Calculations on KNa2Ni2N2 [P4/mbm, no. 127] with r2SCAN+rVV10 yield a theoretical energy band gap of 0.00 eV.
With HSE06 hybrid DFT, we obtain for PtBrCl2 [C2/m] a theoretical energy band gap of 1.18 eV.
With HSE06 hybrid DFT, we obtain for LiInSnSe4 [I-4, no. 82] a theoretical energy band gap of 2.31 eV.
Calculations on NaGaOSe [P6_3/m, no. 176] with HSE06 hybrid DFT yield a theoretical energy band gap of 3.64 eV.
With HSE06+D3, we obtain for LiMgAs [Pnma, no. 62] a theoretical energy band gap of 0.77 eV.
Calculations on Th3Si5H [P-62m, no. 189] with r2SCAN meta-GGA yield a theoretical energy band gap of 0.00 eV.
Calculations on SnNb2O6 (tin niobate) [C2/c, no. 15] with HSE06 hybrid DFT yield a theoretical energy band gap of 2.50 eV. In the lab, it shows an optical gap of 2.3 eV (powder, diffuse reflectance).
Calculations on Li2MgSn3 [P-3m1, no. 164] with r2SCAN meta-GGA yield a theoretical energy band gap of 0.00 eV.
With HSE06 hybrid DFT, we obtain for BaAsS3 [P2_1/c, no. 14] a theoretical energy band gap of 3.26 eV.
Calculations on Ba2WO5 [P4mm, no. 99] with HSE06 hybrid DFT yield a theoretical energy band gap of 4.57 eV. In the lab, Ba2WO5 (Pnma) shows a band gap of 3.9 eV (powder, UV-vis diffuse reflectance).
Calculations on LiGe2N3 [Cmc2_1, no. 36] with HSE06 hybrid DFT yield a theoretical energy band gap of 4.41 eV. As measured, LiGe2N3 (Cmc21) has a band gap of 4.16 eV.
Calculations on MgCdSn2P4 [I-42m, no. 121] with r2SCAN meta-GGA yield a theoretical energy band gap of 0.72 eV.